First-principles data

At the HSE06 level, β-pentalithium aluminate shows a calculated band gap of 6.78 eV. According to HSE06, HgCd2S3 (Imm2) has a calculated band gap of 1.48 eV. According to r2SCANh, Al2SiSe (I-42d) has a calculated band gap of 1.89 eV. At the r²SCAN level, Mn2Pd5Zn (Pbam) shows a calculated band gap of 0.00 eV. At the HSE06 level, Sr8P5I (I-4) shows a calculated band gap of 2.39 eV. According to HSE06 with spin-orbit coupling, GaAl3Sb4 (P-43m) has a calculated band gap of 0.90 eV. At the G0W0 with spin-orbit coupling level, YBiO4 (P2/c) shows a calculated band gap of 2.29 eV. According to r2SCAN+rVV10, Rb2P3 (Fmmm) has a calculated band gap of 0.95 eV. According to r2SCAN+rVV10, In2AlP3 (I-4m2) has a calculated band gap of 1.80 eV. According to HSE06, orthorhombic strontium bismuth titanate has a calculated band gap of 4.07 eV. At the DD-RSH-CAM level, AlSiO3 (P-31m) shows a calculated band gap of 8.77 eV. According to HSE06, zircon-type scandium vanadate (I41/amd) has a calculated band gap of 4.25 eV. When it is measured, the optical gap is 3.49 eV (77 K, lowest band of the luminescence excitation spectrum). According to HSE06, Ga2AlAsSe3 (P1) has a calculated band gap of 2.02 eV. At the HSE06 level, Na2MoO4 (Fd-3m) shows a calculated band gap of 5.98 eV. Experiment gives it an optical gap of 4.57 eV (absorption edge from [F(R)hv]^2 plot, UV-Vis diffuse reflectance). At the r²SCAN level, Hf2Co (Fd-3m) shows a calculated band gap of 0.00 eV. Experiment gives it a band gap of 0 eV (E9_3, a metal, no gap). According to r2SCAN+rVV10, diboron trisulfide (P21/c) has a calculated band gap of 2.26 eV. When B2S3 (phase not stated) is measured, the band gap is 3.7 eV.